Crystal  Symmetry  System  Method  Remark  Result  observed
GaAl3N3As  Cm  -  GGA-PBEsol  -  V/N 13 Å^3/atom  -
Na2Pd3O4  Immm  +2% uniaxial strain along [001]  GGA-PBEsol  -  lowest zone-center optical phonon frequency (negative if imaginary) 73.47 cm-1  -
ordered Hf0.5Zr0.5N  #194  -  GGA-PBEsol  without LO-TO splitting  highest phonon wavenumber at q = 0 (without LO–TO splitting) 588 cm-1  -
wurtzite GaN  -  applied [0001]–[1-100] shear of +3%  M06-SX  -  calculated bandgap energy 3.5 eV  unstrained GaN (wurtzite, P63mc): band gap 3.39 eV (298 K)
Au2 Sc3 Zn3  #189  -  HSE12s  -  mean density of states in a window of roughly ±0.2 eV centred on E_F 0.647 states/eV per atom  -
Ge1 Sb1 Sc1 Te4  #160  +3% (0001) biaxial strain  HSE  -  calculated smallest direct gap 0.477 eV  -
8H-ZnS  #186  -  HSE  -  V/N 20 Å^3/atom  volume 19.71 Å³/atom (8-layer polytype, diffraction)
S1 Se2 Te3 Zn6  #1  -  GGA-PBEsol  -  ΔH_f -0.5 eV/atom  -
β-Ga2O3  -  at 15 gigapascals  GGA-PBEsol  -  lowest zone-center optical phonon frequency (negative if imaginary) 100.5 cm-1; isotropic average of the lattice thermal conductivity tensor at room temperature 20.38 W/(m K); κ_l,avg (300 K, no isotope scattering) 20.64 W/(m K)  Ga2O3 (β, C2/m) at ambient pressure: thermal conductivity 21 W/(m K)
In1 Na3 P2  #72  -2% (001) biaxial strain  r²SCAN  without LO-TO splitting  highest phonon wavenumber at q = 0 (without LO–TO splitting) 299 cm-1  -
Mo1 Ta6 Ti3 W2  #71  -  EAM (force field)  -  V/N 17 Å^3/atom  -
In3Al2P5  I-4m2  +1% biaxial strain in the (001) plane  GGA-PBEsol  -  lowest zone-center optical phonon frequency (negative if imaginary) 56.44 cm-1  -
As1 In3 P1 Sb1  #21  -  PET-OMat-S (machine-learned potential)  -  compression modulus 46 GPa  -
F6 Na1 Rb2 Tl1  #148  -  r²SCAN  -  V/N 17 Å^3/atom  -
CsAgO2  C2/c  -  LDA  -  S-wave velocity of the polycrystalline material 1.525 km s⁻¹; Debye temperature (elastic) 181.0 K  -
Ga1 Ir1 La2 Sb1  #123  -  mBEEF  doubtful: it includes the strain energy of another functional's geometry  ΔH_f -0.9 eV/atom  -
Ba3Cu2AgO6  C2/m  -  MS-B86bl  doubtful: it includes the strain energy of another functional's geometry  ΔH_f -1.5 eV/atom  -
Si1 Te2  #72  +1.5% (001) biaxial strain  LDA  -  V/N 32 Å^3/atom  -
V5Pt  Cmmm  -  LDA (VWN)  -  mean density of states in a window of roughly ±0.2 eV centred on E_F 0.861 states/eV per atom  -
Mo1 Si6 Ti2  #21  -  GGA-PBEsol  -  V/N 14 Å^3/atom  -
Se2 Te6 Ti1 Zr3  #10  -  rVV10  -  mean density of states in a window of roughly ±0.4 eV centred on E_F 0.390 states/eV per atom; G_Hill 18.75 GPa; VRH Young's modulus 46.52 GPa; Poisson's ratio (Hill) 0.241  -
Al2 Ga3 P2 Sb3  #160  -  GGA-PBEsol  -  V/N 25 Å^3/atom  -
In2AsAlSb4  Pm  -  r²SCAN  without LO-TO splitting  highest phonon wavenumber at q = 0 (without LO–TO splitting) 316 cm-1  -
Ir1 Ni2 Ru3  #156  -  r²SCAN  -  elastic stiffness constant C44 105.8 GPa; Poisson's ratio (Hill) 0.307; longitudinal sound speed in the polycrystalline material 5.970 km s⁻¹; S-wave velocity of the polycrystalline material 3.153 km s⁻¹; Debye temperature (elastic) 448.7 K  -